DFT results

* SiGeO4 in Cm: hybrid DFT (HSE06) volume 17 Å³/atom
* orthorhombic Nb2Mo4RuPt in Pmmm: DFT (PBEsol) volume 16 Å³/atom
* trigonal MgCd3Zn2Se6 in P3m1: hybrid DFT (HSE06) volume 27 Å³/atom
* PtCoO2 in R-3m, -1.5% biaxial strain in the (10-10) plane: r²SCAN+SOC volume 10 Å³/atom
* cubic PoO2 in Fm-3m: DFT (PBEsol) volume 13 Å³/atom; vs experiment: volume = 15.33 Å³/atom (diffraction)
* orthorhombic ordered InP0.25Sb0.75 in Amm2: PET-OMAD-S (machine-learned potential) volume 32 Å³/atom
* cubic Ba2AlTaO6 in Fm-3m: DFT-LDA volume 12 Å³/atom
* orthorhombic Ni3S in Cmcm, ε_biax = +4.5% in the (001) plane: PET-OMat-S (machine-learned potential) volume 12 Å³/atom